First-principles data

compound  symmetry  system  functional  computed smallest direct gap [eV]  experiment
Y2Si2O7  P21/m  +1% biaxial strain in the (010) plane  HSE06 hybrid DFT  7.111  -
W₂MoTe₆ (tungsten molybdenum telluride)  P-6m2  -  HSE06 hybrid DFT  1.279  -
C₄H₅BrClN₃  P-1  -  DD-r2SCANH  5.014  -
Hf₃SnO₈ (hafnium tin oxide)  Cmmm  -  DD-r2SCANH  4.416  -
C₄H₅NO₃  P2₁2₁2₁  -  HSE06+D3  5.862  -
SrSn₃Ti₄O₁₂ (strontium tin titanium oxide)  Amm2  -  HSE06 hybrid DFT  2.379  -
Pb₂GeSe₄  P2₁/m  -  HSE06 hybrid DFT  1.475  Pb2GeSe4 (I-43d): band gap 1.42 eV (optical)
PbLaAgS₂Se  Cmcm  -  evGW@r2SCAN  2.566  -
coronene (C₂₄H₁₂)  -  at p = 3 GPa  HSE06+D3(BJ)  2.976  C24H12 (P21/c): optical gap 2.8 eV (film, 100 nm, electron energy-loss spectroscopy)
Be2CdZnSe4  I-42m  -  HSE06 hybrid DFT  2.982  -
PbAgAsS₄  I-4  -  MVS  2.077  -
La₂CdPtO₆ (lanthanum cadmium platinum oxide)  R-3  -2.4% [1-100] uniaxial strain  DFT (PBEsol)  1.695  -